{"formula": "MnTe", "sg": "Fm-3m", "xc": "PET-OMat-S (machine-learned potential)", "remark": "not the ground state", "ΔEf [eV per atom]": -0.08, "expt.": "MnTe (P63/mmc): formation enthalpy -26.2 kcal/mol (298 K, vaporisation measurements)"}
{"formula": "CaPbCu₄O₆", "sg": "#25", "case": "(1+1) SL", "xc": "SevenNet-l3i5 (machine-learned potential)", "ΔEf [eV per atom]": -1.02}
{"formula": "LiNaNb₂Se₆", "sg": "#38", "xc": "PET-OMat-S (machine-learned potential)", "average volume per atom [Å3/atom]": 35.5}
{"formula": "Ba3Sr3Sn2O2", "sg": "R-3m", "case": "1 + 1 superlattice", "xc": "r2SCAN", "density [g/cm^3]": 5.230, "average nearest-neighbor distance [angstrom]": 2.860, "lattice parameter a [angstrom]": 7.500, "cell length c [angstrom]": 18.46, "mean interatomic distance between strontium and its 2 nearest neighbouring atoms [angstrom]": 2.573}
{"formula": "α′-Ag₃In", "xc": "MACE-MPA-0 (machine-learned potential)", "average volume per atom [Å3/atom]": 19.0, "expt.": "volume 17.79 Å³/atom (diffraction)"}
{"formula": "WSTe", "case": "ultrathin sheet", "xc": "rev-vdW-DF2", "remark": "doubtful", "electron affinity [eV]": 3.26}
{"formula": "AlGaS2Te", "sg": "Pmm2", "case": "2 + 2 superlattice", "xc": "PBEsol", "bulk modulus [GPa]": 28}
{"formula": "PdGa", "sg": "#221", "xc": "PET-OMat-S (machine-learned potential)", "G_Hill [GPa]": 27.62, "Young's modulus (Voigt–Reuss–Hill average) [GPa]": 77.33, "c11 [GPa]": 148.5, "c12 [GPa]": 119.1, "c44 [GPa]": 42.03, "Poisson's ratio (Voigt–Reuss–Hill average)": 0.400}
{"formula": "Pt₂Co₃Cu₃", "sg": "#166", "case": "(1+1) SL", "xc": "r2SCAN-L", "remark": "doubtful: it includes the strain energy of another functional's geometry", "ΔEf [eV per atom]": 0.01}
{"formula": "Ba2H2O2BrCl", "sg": "P3m1", "case": "1 + 1 superlattice", "xc": "PBEsol", "ΔEf [eV per atom]": -2.15}
{"formula": "AgPtCu₂", "sg": "#13", "case": "(2+2) SL", "xc": "r2SCAN", "density [g/cm^3]": 12.62, "average nearest-neighbor distance [angstrom]": 2.637, "lattice parameter a [angstrom]": 4.533, "lattice constant b [angstrom]": 5.576, "cell length c [angstrom]": 4.773, "cell angle beta (conventional cell) [deg]": 110.3}
{"formula": "V₃Mo₃RhGa", "sg": "#148", "case": "(2+2) SL", "xc": "PBEsol", "N(E) within ~0.4 eV of EF [states/eV per atom]": 1.075}
{"formula": "MnSeS", "sg": "#164", "case": "(2+2) SL", "xc": "rev-vdW-DF2", "average volume per atom [Å3/atom]": 18.6}
{"formula": "Al₄N₂PAs", "sg": "#38", "xc": "MS1", "power reflection coefficient at 589 nm [%]": 20.56, "optical constant n at 589 nm": 2.633, "k (589 nm)": 0.242, "optical constant n at 193 nm": 2.670, "k (193 nm)": 2.209}
{"formula": "BSe", "case": "ultrathin sheet, parallel-stacked bilayer, Se on top of B", "xc": "LDA", "ionization energy [eV]": 5.56}
{"formula": "SiP", "case": "ultrathin sheet, parallel-stacked bilayer, P on top of Si", "xc": "r2SCAN", "ionization energy [eV]": 5.76}
{"formula": "TiCrMo₂C₂N₂", "sg": "#164", "case": "(2+2) SL", "xc": "PET-OMat-S (machine-learned potential)", "G_Hill [GPa]": 199.8, "Young's modulus (Voigt–Reuss–Hill average) [GPa]": 495.7, "c11 [GPa]": 535.2, "c12 [GPa]": 176.5, "c13 [GPa]": 180.7, "c33 [GPa]": 751.8}
{"formula": "TaTiIr₂Rh₂Zn₂", "sg": "#115", "case": "(2+2) SL", "xc": "r2SCAN", "density [g/cm^3]": 13.69, "average nearest-neighbor distance [angstrom]": 2.650, "lattice parameter a [angstrom]": 4.185, "cell length c [angstrom]": 13.16, "mean interatomic distance between tantalum and its 12 nearest neighbouring atoms [angstrom]": 2.774, "mean interatomic distance between titanium and its 12 nearest neighbouring atoms [angstrom]": 2.747}
{"formula": "full-Heusler FeCo₂Ga", "xc": "PBEsol+DMFT", "max. long-lived d moment (PM state) [Bohr magnetons]": 2.602, "largest equal-time local magnetic moment of any d shell [Bohr magnetons]": 2.802}
{"formula": "Fe₂CoPt", "sg": "#187", "xc": "optB88-vdW", "magnetic moment [μB/atom]": 1.84}
{"formula": "Mg₂Cd₂CoCu₃", "sg": "#123", "case": "(2+2) SL", "xc": "LDA", "remark": "doubtful", "bulk modulus [GPa]": 107}
{"formula": "rutile TiO₂", "sg": "#136", "xc": "r2SCAN", "optical absorption threshold at 10 per micron [eV]": 3.052, "k (589 nm)": 0.000, "optical constant n at 193 nm": 2.047, "expt.": "refractive index 2.75 (rutile, at 589 nm)"}
{"formula": "MgZnS₂", "sg": "#156", "case": "(1+1) SL", "xc": "r2SCAN", "directional harmonic mean hole mass ⟨1/mh*⟩⁻¹ [mₑ]": 0.550, "G_Hill [GPa]": 25.78, "Young's modulus (Voigt–Reuss–Hill average) [GPa]": 68.61, "Poisson's ratio (Voigt–Reuss–Hill average)": 0.331, "polycrystalline P-wave velocity [km/s]": 5.809, "polycrystalline transverse sound velocity [km/s]": 2.921}
{"formula": "LiSeAsS", "sg": "Pm", "xc": "PBEsol", "electron band mass [mₑ]": 0.08}
{"formula": "HfZrTi₂Ge₂", "sg": "#11", "case": "(2+2) SL", "xc": "rSCAN", "N(E) within ~0.4 eV of EF [states/eV per atom]": 0.756}
{"formula": "sudovikovite (PtSe₂)", "xc": "LDA", "remark": "doubtful: it relaxed to a cell whose proportions differ from the given one's by over 8%", "ΔEf [eV per atom]": -0.42}
{"formula": "SrAuSnPb", "sg": "#38", "case": "(1+1) SL", "xc": "PBEsol", "ΔEf [eV per atom]": -0.49}
{"formula": "Y₄AlGaSn₄", "sg": "#47", "case": "(1+1) SL", "xc": "r2SCAN", "mean interatomic distance between aluminum and its 8 nearest neighbouring atoms [angstrom]": 3.057}
{"formula": "CsAuTe", "sg": "#63", "xc": "r2SCAN", "directional harmonic mean hole mass ⟨1/mh*⟩⁻¹ [mₑ]": 0.684}
{"formula": "RuBi", "sg": "Pnma", "xc": "BLYP", "N(E) within ~0.4 eV of EF [states/eV per atom]": 0.929}
{"formula": "Hf₂SiGeO₈", "sg": "#13", "case": "(2+2) SL", "xc": "HSE06", "electron band mass [mₑ]": 0.60}
{"formula": "Ni₂CuAuSn₈", "sg": "#123", "case": "(1+1) SL", "xc": "MACE-MPA-0 (machine-learned potential)", "average volume per atom [Å3/atom]": 22.9}